| Crystal | Space group | System | Theory | Remark | Result | expt. |
|---|---|---|---|---|---|---|
| BiCuRb2Cl6 | P-3m1 | - | DFT-PBE | doubtful: it includes the strain energy of another functional's geometry | energy of formation -1.26 eV/atom | - |
| GaInAsSb | P3m1 | - | DFT-PBE | without LO-TO splitting | top optical phonon 228 cm-1 | - |
| 2H-zinc sulfide | - | input structure: wurtzite (B4) | PET-OMAD-S (machine-learned potential) | - | volume 19.2 Å³/atom | volume 19.81 Å³/atom (diffraction) |
| ZnMg2O3 | I4/mmm | uniaxial [100] strain of +0.8% | DFT (LDA) | - | calculated smallest direct gap 3.294 eV | - |
| InSc2Y2N5 | I4mm | under biaxial strain of -1% in the (001) plane | DFT-PBEsol | - | calculated band gap 0.21 eV | - |
| B6P5N | Cm | under +1.5% shear between [100] and [010] | HSE06@PBE | - | calculated smallest direct gap 2.676 eV | - |
| W2Ta3C5 | Immm | - | PW91 | - | density of states within about 0.2 eV of the Fermi level 0.395 states/eV per atom | - |
| InCuNi | P3m1 | - | SevenNet-0 (machine-learned potential) | without LO-TO splitting | top optical phonon 223 cm-1 | - |
| HgZnTe2 | Pm | - | PET-OMat-S (machine-learned potential) | - | energy of formation -0.13 eV/atom | - |
| Sn2GeSi | P-4m2 | under biaxial strain of -1% in the (001) plane | PBE+D3 | - | volume 28.4 Å³/atom | - |
| AuAgS | Cmcm | - | optB88-vdW | doubtful: it relaxed to a cell whose proportions differ from the given one's by over 8% | energy of formation -0.02 eV/atom | - |
| Na2NiBiF7 | Ima2 | - | DFT-r2SCAN | - | largest spin moment on one atom 1.750 μB | - |
| AlInScN3 | P3m1 | under biaxial strain of -1% in the (0001) plane | DFT (LDA) | - | calculated smallest direct gap 2.055 eV | - |
| TiTaO4 | Pmn21 | on the lattice of TiVO4 | DFT-PBE | - | net moment 0.05 μB/atom | - |
| AgLiH3 | R3c | - | DFT-PBEsol | doubtful: it includes the strain energy of another functional's geometry | energy of formation -0.01 eV/atom | - |
| RbCsGe2Br6 | P4/mmm | - | PBE+D3(BJ) | doubtful: it includes the strain energy of another functional's geometry | energy of formation -1.30 eV/atom | - |
| Hf3N2O3 | Cmcm | uniaxial [100] strain of -0.75% | DFT-PBE | - | hole mass (harmonic mean over directions) 0.916 m_e | - |
| Mo4Se5S3 | Cm | uniaxial [010] strain of -1% | r2SCAN+D3(BJ) | - | lattice constant a 11.29 Å; lattice constant b 6.441 Å; lattice constant c 7.479 Å; density 6.226 g/cm³; mean distance to the nearest neighbour 2.448 Å; shortest distance from Mo to its first shell of neighbours 2.394 Å | - |
| Ga3InS4 | P3m1 | - | DFT (LDA) | - | energy of formation -0.78 eV/atom | - |
| GaCr3B4 | Pmmm | under biaxial strain of +3.6% in the (001) plane | SevenNet-l3i5 (machine-learned potential) | - | energy relative to the unstrained cell 24.00 meV/atom; mean in-plane stress, positive in tension 11.84 GPa | - |
| Al3GaO6 | R-3 | R-3 ordering, 50% unlike pairs | PBE0@PBE | - | calculated band gap 7.46 eV | Al3GaO6 (alloy, R-3c): band gap 7.88 eV (film, XPS energy-loss onset) |
| MoZrTi2C4 | C2/m | under biaxial strain of -1% in the (001) plane | DFT-r2SCAN | - | lattice constant a 10.27 Å; lattice constant b 3.104 Å; lattice constant c 5.461 Å; density 6.412 g/cm³; mean distance to the nearest neighbour 2.171 Å; shortest distance from Ti to its first shell of neighbours 2.148 Å | - |
| InGaS2 | R3m | +1% biaxial strain in the (0001) plane | PBE+D3(BJ) | - | calculated band gap 0.76 eV | - |
| Ga2B3P5 | Imm2 | uniaxial [001] strain of +1.2% | DFT-PBE | doubtful: the gap is so narrow that the bands may be inverted | hole mass (harmonic mean over directions) 0.308 m_e | - |